rev-vdW-DF2 run on h-BN, uniaxial strain ε = +1% along [1-100] finished: cell length a = 2.527 Å, lattice parameter c = 6.551 Å, calculated density = 2.288 g/cm^3, mean distance to the closest neighbouring atom = 1.452 Å, shortest B–X distance (X in the first shell) = 1.452 Å, maximum distance from B to its first-shell neighbors = 1.460 Å; vs experiment: unstrained BN (P63/mmc): a = 2.504, c = 6.66 Å; unstrained BN (hexagonal, P63/mmc): density 2.28 g/cm³
r²SCAN run on MoP (P-6m2), -2.4% uniaxial strain along [0001] finished: volume per atom = 14 Å³/atom; vs experiment: unstrained MoP (P-6m2): volume 14.35 Å³/atom (diffraction)